DFT results

[r²SCAN] intermetallic NiAu2Sn2 in P-6m2: density of states within about 0.2 eV of the Fermi energy = 0.338 states/eV per atom
[HSE] pyrite-type SnO2 in Pa-3, +1% uniaxial strain along [111]: length of lattice vector a = 5.095 Å, D_calc = 7.571 g/cc, mean distance to the closest neighbouring atom = 2.076 Å, minimum distance from Sn to its nearest neighbors = 2.072 Å, maximum first-shell Sn–neighbour separation r_max = 2.092 Å, mean strain normal to the load axis = -0.265 % [measured: unstrained SnO2 (cassiterite, P42/mnm): density = 6.99 g/cm³ (gem-quality mineral)]
[GGA-PBEsol] intermetallic TaMoNb4W6 in I4/mmm: longitudinal wave velocity of the polycrystalline aggregate = 5.188 km/s, transverse wave speed c_T in a polycrystalline solid = 2.650 km/s, elastic Debye temperature θ_D = 348.4 K
[WC] Sc3AlO (scandium aluminum oxide) in Pm-3m: density of states within about 0.2 eV of the Fermi energy = 0.635 states/eV per atom
[r²SCAN] anosovite-type Ta3N5 (remark: without LO-TO splitting): maximum zone-center phonon frequency (no LO-TO splitting) = 898 cm⁻¹ [measured: Ta3N5 (orthorhombic Ta3N5, Cmcm): highest zone-centre phonon = 910 cm⁻¹ (film, 300 K, Raman spectroscopy)]
[r²SCAN] intermetallic LiCu3 in Pmm2, constrained to the PdCu3 lattice (remark: doubtful): avg. Fermi velocity v_F = 8.750 10⁵ m/s
[HSEsol] MnPSe4 in P-1: largest single-site spin moment (m_max) = 3.421 Bohr magnetons
[HSE] YCrF6 (yttrium chromium fluoride) in Fm-3m: net magnetization = 0.38 μB per atom
[DFT-LDA] AgIn3As2Te2 in P-4m2: cell volume per atom = 29.7 Å3/atom
[r²SCAN] MgY2SiO6 in R-3 (remark: doubtful): hole effective mass (harmonic mean over directions) = 1.971 m0
[DFT-LDA] ordered Mg0.25Cd0.75S0.5Se0.5 in R3m, under biaxial strain of +1% in the (0001) plane: calculated E_g = 0.00 eV
[DFT-LDA] rhombohedral MoS2, ε = +3% along [0001], all other strain components zero: calculated E_g^dir = 1.690 eV
[HSE] Cs3Ga3SbAs2H3 in R3: D_calc = 4.704 g/cc, mean distance to the closest neighbouring atom = 2.155 Å, length of lattice vector a = 7.347 Å, lattice constant c = 19.99 Å, average bond length from Sb to its 3 closest atoms = 2.710 Å, average bond length from As to its 3 closest atoms = 2.518 Å
[GGA-PBEsol] RbKHgP in P63mc (remark: without LO-TO splitting): maximum zone-center phonon frequency (no LO-TO splitting) = 135 cm⁻¹
[SG4] CsInSe2 in I-4m2: calculated E_g = 1.04 eV [measured: CsInSe2 (phase not stated): band gap = 2.81 eV]
[DFT-LDA] antiperovskite Ba3SnO: E_f = -1.57 eV/atom
[HSE] ordered Ga0.75Al0.25P0.25As0.75 in Pmm2, +3% biaxial (001) strain at constant perpendicular cell length: calculated E_g = 1.39 eV
[rVV10] GaCl (gallium chloride) in Cmcm: cell volume per atom = 25.8 Å3/atom
[GGA-PBEsol] K4Pd2SO5 in Cm: cell volume per atom = 15.2 Å3/atom
[rSCAN] BaSiCl5F in I4mm: calculated E_g = 4.11 eV
[HSE] In2PBi in I-42d: cell volume per atom = 31.3 Å3/atom
[MACE-MPA-0 (machine-learned potential)] ordered Hf0.5Zr0.5Cu2 in F-43m: E_f = -0.07 eV/atom
[HSE06+D3(BJ)] TaSe2 (tantalum selenide) in R-3m, under biaxial strain of +3% in the (0001) plane: calculated E_g = 0.00 eV [measured: unstrained TaSe2 (2H, P63/mmc): band gap = 0 eV (a metal, no gap)]
[rev-vdW-DF2] YAsTe in P4/nmm, under an applied pressure of 4.5 GPa: density of states within about 0.2 eV of the Fermi energy = 0.341 states/eV per atom